Computed values

ZrTiO4 (Pmmm), -2.4% uniaxial strain along [010] / SevenNet-l3i5 (machine-learned potential) / energy relative to the unstrained cell: 8.093 meV/atom / uniaxial stress, positive in tension: -9.027 GPa
Rh2CrTe4 (C2/m) / PET-OMat-S (machine-learned potential) / energy of formation: -0.31 eV per atom
Ni5PdCo3Fe3 (Pmm2) / LDA (remark: doubtful: it includes the strain energy of another functional's geometry) / energy of formation: 0.01 eV per atom
Zn5Cd2Te7 (R3m), -0.5% biaxial strain in the (0001) plane / r2SCAN / energy relative to the unstrained cell: 0.491 meV/atom / mean in-plane stress, positive in tension: -0.458 GPa
Ni3Pt2B2 (C2/m) / PET-OMat-S (machine-learned potential) / energy of formation: -0.23 eV per atom
PbLi2MgS4 (I-42m) / PBEsol+D3(BJ) / lowest optical phonon at the zone centre (negative if imaginary): 79.75 cm⁻¹
C18H10Cl2O2S2 (P-1), +0.75% uniaxial strain along [100] / HSE06+D3 / calculated band gap: 2.07 eV [measured: unstrained C18H10Cl2O2S2 (P-1): optical gap = 2.08 eV (295 K, optical spectroscopy)]
UCa2Sb2O10 (C2/m) / PBEsol / energy of formation: -2.25 eV per atom
YAgF4 (P4/mmm) / LAK / energy of formation: -3.53 eV per atom
InAu2O4 (I41/a) / MACE-MPA-0 (machine-learned potential) / energy of formation: -0.70 eV per atom
ZrAg3KSe2S2 (Cmm2), +1% biaxial strain in the (001) plane / r2SCAN / calculated smallest direct gap: 2.138 eV
Bi3Se3O2 (I4/mmm) / rev-vdW-DF2 / calculated smallest direct gap: 0.298 eV
ordered MgSn0.5Si0.5As2 (I-4), -2% biaxial strain in the (100) plane / PBEsol / volume: 25.0 Å³ per atom
Sc3O4Br (P4/mmm) / PBE0-1/3 / calculated band gap: 4.54 eV
Cu3NO3Se (R3c) / HSE06 / calculated smallest direct gap: 1.841 eV
ordered Cs0.5Rb0.5BrCl2 (R-3m) / r²SCAN+rVV10 / volume: 30.6 Å³ per atom
InBi (P-6m2) / HSE06 (remark: doubtful: it relaxed to a cell whose proportions differ from the given one's by over 8%) / calculated band gap: 0.00 eV
Ru4MnSi3 (I4/mmm), on the lattice of MnRu4Ge3 / HSE06 / calculated band gap: 0.00 eV
B1 InAs, at 3 GPa / HSE06 / volume: 22.0 Å³ per atom [measured: InAs (F-43m) at ambient pressure: volume = 27.79 Å³/atom (diffraction)]
Fe3CoMnNi (P4mm) / rMS-RPBEl / net moment: 1.91 μB per atom
MoNiMn2O6 (R3), at 6 GPa / SevenNet-l3i5 (machine-learned potential) / volume: 11.0 Å³ per atom
AlZnAgSc (F-43m) / HSE06 / volume: 17.2 Å³ per atom
LaAgPb2Al (I-4m2), on the lattice of LaAgGa2Al / WC / density of states within about 0.2 eV of the Fermi level: 0.431 states/eV per atom
Sn3ZrSe8 (P-3m1) / v2-sregTM / mean electron mass: 0.46 electron masses